PBEsol gives Cr3Si-type RhNb3 (under uniaxial strain of +1% in the [110] direction, other dimensions fixed) (remark: without LO-TO splitting) a highest Γ-point phonon frequency of 280 cm-1.
rVV10 predicts that SeO2 (C2/c, No. 15) (remark: without LO-TO splitting) has a highest Γ-point phonon frequency of 689 cm-1.
HSE06 gives Ir7Ag (P4/mmm, No. 123) (ε_biax = -1.5% in the (110) plane) (remark: without LO-TO splitting) a highest Γ-point phonon frequency of 224 cm-1.
PET-OMat-S (machine-learned potential) predicts that Ga3Cu2Sr (P6/mmm, No. 191) (remark: without LO-TO splitting) has a highest Γ-point phonon frequency of 216 cm-1.
rVV10 gives MgPbSSe (P63mc, No. 186) (at a pressure of 1 GPa) (remark: without LO-TO splitting) a highest Γ-point phonon frequency of 324 cm-1.
SevenNet-0 (machine-learned potential) gives Hf3C2F (P-3m1, No. 164) (remark: without LO-TO splitting) a highest Γ-point phonon frequency of 583 cm-1.
r²SCAN predicts that CeAg2Ga (Fm-3m) (remark: without LO-TO splitting) has a highest Γ-point phonon frequency of 142 cm-1.
PET-OMAD-S (machine-learned potential) predicts that Mg2SnTe3 (Immm) (remark: without LO-TO splitting) has a highest Γ-point phonon frequency of 202 cm-1.
PBEsol predicts that PtS (P42/mmc) (remark: without LO-TO splitting) has a highest Γ-point phonon frequency of 478 cm-1.
r²SCAN gives Na2MoF5 (P4/mmm) (remark: not the ground state; without LO-TO splitting) a highest Γ-point phonon frequency of 649 cm-1.
Stillinger-Weber (force field) predicts that CdZn2S2Se (R3m) (remark: without LO-TO splitting) has a highest Γ-point phonon frequency of 450 cm-1.
r²SCAN predicts that Al5P2As2Sb (R3m) (remark: without LO-TO splitting) has a highest Γ-point phonon frequency of 455 cm-1.
SevenNet-0 (machine-learned potential) gives Al4ZnAu (I41/amd, No. 141) (remark: without LO-TO splitting) a highest Γ-point phonon frequency of 283 cm-1.
PET-OMat-S (machine-learned potential) predicts that B3AlN2As2 (Cm, No. 8) (remark: without LO-TO splitting) has a highest Γ-point phonon frequency of 848 cm-1.
r²SCAN predicts that AgAlS2 (Pna21) (at 6 GPa) (remark: without LO-TO splitting) has a highest Γ-point phonon frequency of 502 cm-1.
r²SCAN predicts that ordered InP0.6As0.4 (Cm, No. 8) (at a pressure of 2 GPa) (remark: without LO-TO splitting) has a highest Γ-point phonon frequency of 338 cm-1.
PBEsol predicts that AgTi3N2 (P63/mmc, No. 194) (remark: without LO-TO splitting) has a highest Γ-point phonon frequency of 594 cm-1.
HSE06+D3(BJ) gives BiSbSe2Te (P21/m) (at 2 GPa) (remark: without LO-TO splitting) a highest Γ-point phonon frequency of 201 cm-1. Measurements on BiSbSe2Te (alloy, R-3m) at ambient pressure find a highest zone-centre phonon of 186.6 cm⁻¹ (5 K, Raman).
PET-OMat-S (machine-learned potential) gives Mo3Ti5 (Pmm2, No. 25) (remark: without LO-TO splitting) a highest Γ-point phonon frequency of 254 cm-1.
PBEsol gives NiRuBaGe2 (I-4m2, No. 119) (remark: without LO-TO splitting) a highest Γ-point phonon frequency of 290 cm-1.
HSE06 predicts that Ni3In (I4/mmm) (remark: without LO-TO splitting) has a highest Γ-point phonon frequency of 255 cm-1.
PBEsol gives Cu2LaSrSb2 (P-3m1, No. 164) (remark: without LO-TO splitting) a highest Γ-point phonon frequency of 206 cm-1.
HSE06 predicts that ordered Ge0.5Si2.5C (P3m1, No. 156) (remark: without LO-TO splitting) has a highest Γ-point phonon frequency of 745 cm-1.
PBEsol gives InWO4 (Cmmm, No. 65) (ε_biax = +1% in the (001) plane) (remark: without LO-TO splitting) a highest Γ-point phonon frequency of 763 cm-1.